Computed values

At the PET-OMAD-S+D3(BJ) (machine-learned potential) level, Li2NbBiO6 in R-3 (+1.5% uniaxial strain along [0001]) shows a mean atomic volume of 11.0 Å³ per atom.
At the GGA-PBEsol level, Pb2Ge5Si5 in Pm shows a mean atomic volume of 24.1 Å³ per atom.
According to GGA-PBEsol, Cu2Se in Pn-3m (external pressure of 3 GPa) has a mean atomic volume of 21.8 Å³ per atom. When Cu2Se (F-43m) at ambient pressure is measured, the volume is 16.60 Å³/atom (diffraction).
According to PET-OMAD-S (machine-learned potential), cubic perovskite CdTlCl3 has a mean atomic volume of 27.1 Å³ per atom. Experimentally, CdTlCl3 (Pnma) has a volume of 26.44 Å³/atom (diffraction).
At the GGA-PBE level, Cu2As2O7 in C2 ((100) biaxial strain, ε = +1%) (remark: not the ground state) shows a mean atomic volume of 13.5 Å³ per atom. When unstrained Cu2As2O7 (C2/c) is measured, the volume is 12.40 Å³/atom (293 K, diffraction).
According to EAM (force field), AlCo2Ta in P4/mmm (remark: doubtful: it relaxed to a cell whose proportions differ from the given one's by over 8%) has a mean atomic volume of 14.1 Å³ per atom.
According to GFN1-xTB (tight binding), CuCl2 in P21/c (remark: doubtful: it relaxed to a cell whose proportions differ from the given one's by over 8%) has a mean atomic volume of 19.6 Å³ per atom. In the lab, CuCl2 (C2/m) shows a volume of 21.92 Å³/atom (diffraction).
At the GGA-PBEsol level, LiFeBiNbO6 in Pm shows a mean atomic volume of 13.7 Å³ per atom.
According to GGA-PBE, PbScY in I4/mmm has a mean atomic volume of 27.5 Å³ per atom.
At the MACE-MPA-0 (machine-learned potential) level, Mo3W4 in I4mm shows a mean atomic volume of 16.3 Å³ per atom.
At the r2SCAN+rVV10 level, Lu4ScGaAl2O12 in R3 (+2.4% uniaxial strain along [1-100]) shows a mean atomic volume of 11.5 Å³ per atom.
According to r²SCAN, CsCl-type AlPd has a mean atomic volume of 14.2 Å³ per atom.
At the GGA-PBE level, Li2O in Pn-3m shows a mean atomic volume of 12.1 Å³ per atom. In the lab, Li2O (Fm-3m) shows a volume of 8.18 Å³/atom (diffraction).
At the GGA-PBE level, AlGa2P3 in I-4m2 shows a mean atomic volume of 21.2 Å³ per atom.
According to GGA-PBEsol, TiHfSr2O6 in P4/mmm ([110] axis strained uniaxially by +1.5%) has a mean atomic volume of 13.0 Å³ per atom.
At the GGA-PBE level, TiHfPb2O6 in Fm-3m shows a mean atomic volume of 13.3 Å³ per atom.
At the PBE+D3(BJ) level, demicheleite-(Br) (BiSBr) ([010] axis strained uniaxially by +1.5%) shows a mean atomic volume of 26.9 Å³ per atom. In experiments on unstrained BiSBr (Pnma), the volume is 26.00 Å³/atom (diffraction).
At the GGA-PBE level, YSiGeNbS8 in I-4m2 ((001) biaxial strain, ε = -3%) shows a mean atomic volume of 21.3 Å³ per atom.
According to vdW-DF-cx, MgCuSSe in P3m1 has a mean atomic volume of 22.2 Å³ per atom.
According to GGA-PBE, CuRh in P-6m2 has a mean atomic volume of 13.3 Å³ per atom.
At the r²SCAN level, HfSiO4 in P-421m (external pressure of 2.5 GPa) shows a mean atomic volume of 9.9 Å³ per atom. In experiments on HfSiO4 (I41/amd) at ambient pressure, the volume is 10.73 Å³/atom (diffraction).
According to GGA-PBEsol, Co6TiGe4Si2 in P-6m2 has a mean atomic volume of 12.2 Å³ per atom.
At the PET-OMat-S (machine-learned potential) level, LaYLu2O6 in P4/mmm (at 1.5 GPa) shows a mean atomic volume of 14.7 Å³ per atom.
At the PBE+D3(BJ) level, SbNbBi2Cl2 in P3m1 shows a mean atomic volume of 24.3 Å³ per atom.
According to PET-OMAD-S (machine-learned potential), CdHg3S3Te in P3m1 has a mean atomic volume of 27.3 Å³ per atom.
According to GGA-PBE, orthorhombic NiGe in Pnma ((010) biaxial strain, ε = +1%) has a mean atomic volume of 13.8 Å³ per atom. When unstrained NiGe (Pnma) is measured, the volume is 13.40 Å³/atom (diffraction).
According to MACE-MPA-0 (machine-learned potential), NdGdV2O6 in P4/mmm has a mean atomic volume of 12.1 Å³ per atom.
According to MACE-MPA-0+D3(BJ) (machine-learned potential), NbTaSc2O8 in I-4 has a mean atomic volume of 11.0 Å³ per atom.
At the GFN1-xTB (tight binding) level, hcp Cu in P63/mmc (at 3 GPa) shows a mean atomic volume of 13.5 Å³ per atom. Experimentally, Cu (Fm-3m) at ambient pressure has a volume of 11.58 Å³/atom (diffraction).
According to PET-OMAD-S (machine-learned potential), PbTl4Te3 in I4/mcm has a mean atomic volume of 31.2 Å³ per atom. As measured, it has a volume of 31.96 Å³/atom (diffraction).
According to GGA-PBE, Ta2LiRbO6 in Pmm2 has a mean atomic volume of 13.2 Å³ per atom.
According to PET-MAD-S 1.6 (machine-learned potential), thortveitite-type Sc2Si2O7 has a mean atomic volume of 11.5 Å³ per atom. Measurements on it find a volume of 11.47 Å³/atom (diffraction).